Compound, Symmetry, System, Functional, Result, experimental value
rhodium monoarsenide, No. 194, -, r²SCAN, spectral width of the hyperbolic region 0.00 eV; chroma C* 12; CIE 1976 lightness (L*) 79; CIE a* 5; CIELAB yellow-blue coordinate b* 11; smallest eigenvalue of the plasma frequency tensor 6.27 eV, -
Na2CaTeI2, No. 139, -, r²SCAN+rVV10, computed lowest direct bandgap 2.78 eV, -
NaI, P63/mmc, -, r²SCAN, shear modulus 2.8 GPa; Young modulus 7.7 GPa, "NaI (Fm-3m): Young's modulus 22 GPa; NaI (cubic, Fm-3m): shear modulus 8.5 GPa (polycrystal, 293 K)"
Ag2IrNbS4, R3m, -, r²SCAN with spin-orbit coupling, "VB-edge spin splitting Δv from r2SCAN 117 meV; spin splitting at the bottom of the conduction band with the r2SCAN meta-GGA 4 meV; ΔE_valley (VBM, r2SCAN) 117 meV", -
Y2ON, I41/amd, -, anisotropic Eliashberg theory in r²SCAN, anisotropic Migdal–Eliashberg critical temperature Tc calculated with r²SCAN 1.0 K, -
KTa(BO3)2, No. 148, -, HSE06, computed lowest direct bandgap 5.15 eV, -
NaBa2AgH6, No. 123, -, r²SCAN, ΔEf -0.4 eV/atom, -
NaPt2Al, No. 139, -, r²SCAN, volume per atom 15 A^3/atom, -
KTh2Nb3O12, No. 15, -, r²SCAN, ΔEf -3.3 eV/atom, -
ScZr2Sn, No. 63, -, "PBEsol, quasi-harmonic to first order", "direction-averaged linear CTE at 300 K from PBEsol 9.7 ×10⁻⁶ K⁻¹; DFT-PBEsol average linear TEC in the range 300–1000 K 10.2 ×10⁻⁶ K⁻¹; Grüneisen γ (PBEsol, 300 K) 1.46; PBEsol thermal pressure coefficient at 300 K 2.76 MPa/K", -
Heusler Ba2HgSn, -, -, r²SCAN, ΔEf -0.8 eV/atom, -
Sr2Pr5Pt7, No. 63, -, r²SCAN+rVV10, ΔEf -1.1 eV/atom, -
SnTaN3, No. 9, -, r²SCAN, net spin moment 0.0 Bohr magnetons per atom, -
Mg2ZnWN4, No. 121, -, r²SCAN, net spin moment 0.0 Bohr magnetons per atom, -
ordered LiBr0.75Cl0.25, No. 221, -, "HSE06, on the structure from r²SCAN+rVV10, of the electrons alone, at long wavelengths", HSE06 birefringence 0.000; n (HSE06) 1.779, -
Zr3C2Bi2, No. 166, -, r²SCAN+rVV10, D_calc 8.58 g/cm^3; formation energy with respect to competing phases -32 meV atom⁻¹; E_coh per atom 6.31 eV/atom; total density of states (TDOS) at EF 0.22 per eV per atom, -
Rb2Ag3BH4, No. 143, -, r²SCAN+rVV10, transparency bandwidth above the lowest plasmon energy 0.28 eV; spectral width of the hyperbolic region 1.91 eV; chroma C* 17; CIE 1976 lightness (L*) 85; CIE a* -6; CIELAB yellow-blue coordinate b* 16, -
Ba2IrH4, No. 139, -, r²SCAN, net spin moment 0.0 Bohr magnetons per atom, -
Cu2AuTaSe4, No. 111, -, r²SCAN, D_calc 7.00 g/cm^3; formation energy with respect to competing phases 13 meV atom⁻¹; E_coh per atom 4.19 eV/atom, -
NaMgP, No. 129, -, HSE06, computed band gap 2.5 eV, -
ordered K2Se0.5S0.5, No. 166, -, HSE06, computed band gap 3.1 eV, -
Os2BeAl, No. 225, -, time-dependent LDA, main EELS peak energy (TDDFT) 24.7 eV, -
CsK2As7P4, No. 2, -, HSE06, computed lowest direct bandgap 2.25 eV, -
Nd2TiO5, Pnma, -, r²SCAN, volume per atom 15 A^3/atom, volume 14.61 Å³/atom (diffraction)
LiAlP2S6, No. 146, -, LDA, TDDFT absorption depth at 30.4 nm 304.1 nm; TDDFT absorption depth at 58.4 nm 17.9 nm; TDDFT reflectance at 30.4 nm 0.27 %; TDDFT reflectance at 58.4 nm 11.8 %; 1/e absorption depth at 30.4 nm normalised to that at 58.4 nm 17.0, -
CdInGaSe4, No. 82, -, r²SCAN+rVV10, static dielectric constant ε0 10, -
GeSi2O6, No. 5, -, "at 0 K, r²SCAN", maximum rij^S 0.89 pm/V; clamped Pockels figure of merit n³r maximised over direction 3.6 pm/V; maximum clamped n³r/ε (ε along the applied field) 0.73 pm/V, -
zinc blende gallium nitride, No. 216, "temperature: 300, bands: hse06, carriers: electrons, doping: 19", perturbation theory (r²SCAN), high-frequency dielectric constant used as input to AMSET 5.5, -
Li2NiGe, No. 216, "wavelength: 633, thickness: 10", PBEsol, chroma C* 21; solar absorptance of a flat surface 32 %; visible light transmission (VLT) at 10 nm film thickness 52 %; spectral width of the hyperbolic region 0.00 eV; difference in reflectivity between polarization directions at a wavelength of 633 nm 0 points; spectrally averaged (400–700 nm) volume-normalised absorption of a small nanosphere in water 35.0 μm² per μm³, -
silver tetrachloroaluminate, No. 82, -, r²SCAN+rVV10, volume per atom 27 A^3/atom, -
NaNbMoO6, No. 146, -, r²SCAN, volume per atom 13 A^3/atom, -
LiLuPd2, No. 225, -, "a learned potential, quasi-harmonic to first order, on a structure that the potential relaxed and DFT didn't", "direction-averaged linear CTE at 300 K (MLIP) 13.9 ×10⁻⁶ K⁻¹; mean αL (ML potential, 300–1000 K) 14.5 ×10⁻⁶ K⁻¹; Grüneisen parameter γ at 300 K (MLIP) 1.67; thermal pressure coefficient αK_T at 300 K (MLIP) 3.81 MPa/K; αa(300 K) from a machine-learned interatomic potential 13.9 ×10⁻⁶ K⁻¹; linear thermal expansivity parallel to b at T = 300 K (machine-learned force field) 13.9 ×10⁻⁶ K⁻¹", -